r²SCAN gives CaGaSi in P-6m2 a net magnetic moment of 0.0 μB per atom.
r2SCAN+U gives double perovskite CrCa₂SbO₆ a net magnetic moment of 0.3 μB per atom. In the lab, it shows a saturation moment per atom of 0.236 μB (powder, 5 K, magnetometry).